Formula; Symmetry; Case; experimental value; Theory; Remark; Result
hexagonal MoRe3 intermetallic; No. 187; -; -; DFT-LDA; doubtful: it includes the strain energy of another functional's geometry; energy of formation 0.13 eV per atom
GaAl2P3; P3m1; -; -; GGA-PBEsol; -; volume 20.4 Å³ per atom
orthorhombic ordered W0.75Mo0.25O3; No. 25; uniaxial ε_[010] = +2.4%, ε⊥ = 0; -; GGA-PBEsol; doubtful: the gap is so narrow that the bands may be crossed or inverted; calculated smallest direct gap 0.152 eV
trigonal indium gallium aluminum oxide In2GaAlO4; No. 164; -; -; GGA-PBEsol; -; "shear modulus (Hill average) 84.82 GPa; Young's modulus (Hill average) 214.8 GPa; elastic constant C11 286.6 GPa; elastic constant C12 90.22 GPa; elastic constant C13 53.76 GPa; elastic constant C33 417.0 GPa"
Ti4Nb3Al9; P4/mmm; -1% biaxial strain in the (001) plane; unstrained Ti4Nb3Al9 (P4/mmm): a = 5.607, c = 8.27 Å (X-ray diffraction); GGA-PBEsol; -; "lattice constant a 5.543 Å; lattice constant c 8.210 Å; density 4.694 g/cm³; mean distance to the nearest neighbour 2.769 Å; shortest distance from Ti to its first shell of neighbours 2.771 Å; longest distance from Ti to its first shell of neighbours 2.839 Å"
Li2TaNbO6; Amm2; -; -; r2SCAN0; -; calculated band gap 6.06 eV
cubic C6Cs2IrLiN6; No. 225; (001)-plane biaxial strain: +1.2%; unstrained C6Cs2IrLiN6 (Fm-3m): volume 19.25 Å³/atom (diffraction); MACE-MPA-0 (machine-learned potential); -; volume 20.1 Å³ per atom
rhombohedral gallium indium oxide GaInO3; No. 155; uniaxial ε_[0001] = +1.5%, ε⊥ = 0; -; GGA-PBEsol; doubtful; hole mass (harmonic mean over directions) 2.429 m_e
trigonal ordered Cd0.5Zn0.5S; No. 156; (0001)-plane biaxial strain: +3%; -; GGA-PBE; -; mean electron mass 0.14 electron masses
trigonal CHfMoN; No. 156; -; -; GGA-PBE; doubtful: it includes the strain energy of another functional's geometry; energy of formation -0.68 eV per atom
triclinic HfIn8O16Si; No. 2; at p = 6 GPa; -; PBE0@PBE; -; calculated band gap 3.78 eV
rhombohedral tellurium trioxide; No. 167; -; -; LDA (VWN); -; calculated smallest direct gap 1.133 eV
ZrTaC2; P4/mmm; -; -; PET-OMAD-S (machine-learned potential); -; volume 11.7 Å³ per atom
rhombohedral ordered GeS0.5Te0.5; No. 160; (10-10)-plane biaxial strain: +1.5%; -; MACE-MPA-0 (machine-learned potential); -; volume 25.1 Å³ per atom
tetragonal copper aluminum ditelluride; No. 122; -; -; CHGNet 0.3.0 (machine-learned potential); -; volume 28.0 Å³ per atom
rhombohedral lanthanum yttrium aluminum oxide LaYAl2O6; No. 155; (0001)-plane biaxial strain: +0.5%; -; GGA-PBE; -; calculated band gap 4.52 eV